{"compound": "ordered In0.25Ga0.75P0.75Sb0.25", "space_group": "Pmm2, #25", "system": "uniaxial strain ε = +2.4% along [100]", "method": "PBE", "a-axis length [angstrom]": 4.159, "b-axis lattice constant [angstrom]": 8.246, "c-axis lattice parameter [angstrom]": 5.709, "crystal density [g cm⁻³]": 4.569, "avg. NN distance r_NN [angstrom]": 2.455, "shortest center-to-vertex distance in the P coordination polyhedron [angstrom]": 2.391}
{"compound": "Pt2Ge", "space_group": "P63/mmc, #194", "system": "at p = 6 GPa", "method": "PBEsol", "a-axis length [angstrom]": 4.253, "c-axis lattice parameter [angstrom]": 5.649, "crystal density [g cm⁻³]": 17.36, "avg. NN distance r_NN [angstrom]": 2.579, "first-shell ⟨d⟩ at the Pt site [angstrom]": 2.786}
{"compound": "Ga4NPSb2", "space_group": "R3m", "system": "at 1 GPa", "method": "r²SCAN", "a-axis length [angstrom]": 3.935, "c-axis lattice parameter [angstrom]": 39.00, "crystal density [g cm⁻³]": 5.405, "avg. NN distance r_NN [angstrom]": 2.301, "first-shell ⟨d⟩ at the Ga site [angstrom]": 2.417}
{"compound": "LaYSc2O6", "space_group": "R32", "system": "at 4 GPa", "method": "PBE", "a-axis length [angstrom]": 5.690, "c-axis lattice parameter [angstrom]": 13.68, "crystal density [g cm⁻³]": 5.375, "avg. NN distance r_NN [angstrom]": 2.116, "shortest center-to-vertex distance in the Sc coordination polyhedron [angstrom]": 2.068, "largest Sc–ligand distance in the first coordination shell [angstrom]": 2.096}
{"compound": "ordered In0.75Ga0.25Se0.75S0.25", "space_group": "P3m1, #156", "method": "PBE+D3(BJ)", "a-axis length [angstrom]": 3.929, "c-axis lattice parameter [angstrom]": 16.34, "crystal density [g cm⁻³]": 5.193, "avg. NN distance r_NN [angstrom]": 2.585, "shortest center-to-vertex distance in the In coordination polyhedron [angstrom]": 2.545, "largest In–ligand distance in the first coordination shell [angstrom]": 2.786}
{"compound": "Cs2HgBiF6", "space_group": "Fm-3m", "system": "at 1 GPa", "method": "PBEsol", "a-axis length [angstrom]": 9.487, "crystal density [g cm⁻³]": 6.140, "avg. NN distance r_NN [angstrom]": 2.486, "shortest center-to-vertex distance in the Cs coordination polyhedron [angstrom]": 3.357, "largest Cs–ligand distance in the first coordination shell [angstrom]": 3.357, "relative volume change [%]": -2.512}
{"compound": "HfTi3Si4", "space_group": "Pm", "system": "-1.5% uniaxial strain along [100]", "method": "PBEsol", "a-axis length [angstrom]": 4.959, "b-axis lattice constant [angstrom]": 3.663, "c-axis lattice parameter [angstrom]": 6.595, "crystal density [g cm⁻³]": 6.022, "avg. NN distance r_NN [angstrom]": 2.482, "shortest center-to-vertex distance in the Hf coordination polyhedron [angstrom]": 2.580}
{"compound": "ordered YRe2Si0.5Ge0.5C", "space_group": "Amm2, #38", "system": "-1.2% biaxial strain parallel to (001)", "method": "r²SCAN", "a-axis length [angstrom]": 7.261, "b-axis lattice constant [angstrom]": 3.916, "c-axis lattice parameter [angstrom]": 10.97, "crystal density [g cm⁻³]": 11.15, "avg. NN distance r_NN [angstrom]": 2.199, "shortest center-to-vertex distance in the C coordination polyhedron [angstrom]": 1.934}
{"compound": "ordered In0.75Al0.25Sb0.5As0.5", "space_group": "C2, #5", "method": "r²SCAN", "a-axis length [angstrom]": 13.84, "b-axis lattice constant [angstrom]": 6.236, "c-axis lattice parameter [angstrom]": 6.228, "crystal density [g cm⁻³]": 5.271, "avg. NN distance r_NN [angstrom]": 2.596, "conventional unit-cell parameter β [deg]": 116.3}
{"compound": "ordered Hf0.25Ti0.75Si2", "space_group": "Amm2, #38", "method": "r²SCAN", "a-axis length [angstrom]": 7.166, "b-axis lattice constant [angstrom]": 3.566, "c-axis lattice parameter [angstrom]": 13.83, "crystal density [g cm⁻³]": 5.138, "avg. NN distance r_NN [angstrom]": 2.500}
{"compound": "CsLaZr2Se6", "space_group": "P-6m2, #187", "method": "PBEsol", "a-axis length [angstrom]": 7.002, "c-axis lattice parameter [angstrom]": 6.205, "crystal density [g cm⁻³]": 5.848, "avg. NN distance r_NN [angstrom]": 2.828}
{"compound": "Ni2GaAl2", "space_group": "P3m1, #156", "method": "PBEsol", "a-axis length [angstrom]": 4.005, "c-axis lattice parameter [angstrom]": 4.867, "crystal density [g cm⁻³]": 5.920, "avg. NN distance r_NN [angstrom]": 2.419, "shortest center-to-vertex distance in the Al coordination polyhedron [angstrom]": 2.411, "largest Al–ligand distance in the first coordination shell [angstrom]": 2.891}
{"compound": "corundum-type chromia", "system": "at p = 2.5 GPa", "method": "PBE", "a-axis length [angstrom]": 4.921, "c-axis lattice parameter [angstrom]": 13.79, "crystal density [g cm⁻³]": 5.239, "avg. NN distance r_NN [angstrom]": 1.960, "shortest center-to-vertex distance in the O coordination polyhedron [angstrom]": 1.960, "largest O–ligand distance in the first coordination shell [angstrom]": 2.020, "measured": "Cr2O3 (R-3c) at ambient pressure: a = 4.953, c = 13.578 Å (diffraction); Cr2O3 (eskolaite, R-3c) at ambient pressure: density 5.21 g/cm³ (298 K)"}
{"compound": "ordered W0.5Mo0.5S2", "space_group": "P-6m2, #187", "system": "-1.5% biaxial strain parallel to (0001)", "method": "PBE+D3(BJ)", "a-axis length [angstrom]": 3.104, "c-axis lattice parameter [angstrom]": 12.16, "crystal density [g cm⁻³]": 6.678, "avg. NN distance r_NN [angstrom]": 2.394, "shortest center-to-vertex distance in the W coordination polyhedron [angstrom]": 2.398, "largest W–ligand distance in the first coordination shell [angstrom]": 2.398}
{"compound": "CrPb2O5", "space_group": "C2/m", "method": "r²SCAN", "a-axis length [angstrom]": 13.99, "b-axis lattice constant [angstrom]": 5.705, "c-axis lattice parameter [angstrom]": 7.159, "crystal density [g cm⁻³]": 6.983, "avg. NN distance r_NN [angstrom]": 1.890, "conventional unit-cell parameter β [deg]": 114.6, "measured": "a = 14.018, b = 5.683, c = 7.143 Å (powder X-ray and electron diffraction, on the paper's own axes), density 7.01 g/cm³ (phoenicochroite)"}
{"compound": "chalcopyrite copper gallium diselenide", "system": "-1.5% biaxial strain parallel to (001)", "method": "PBE", "a-axis length [angstrom]": 5.587, "c-axis lattice parameter [angstrom]": 11.45, "crystal density [g cm⁻³]": 5.411, "avg. NN distance r_NN [angstrom]": 2.428, "shortest center-to-vertex distance in the Ga coordination polyhedron [angstrom]": 2.462, "largest Ga–ligand distance in the first coordination shell [angstrom]": 2.462, "measured": "unstrained CuGaSe2 (I-42d): a = 5.618 Å; unstrained CuGaSe2 (chalcopyrite, I-42d): density 5.56 g/cm³"}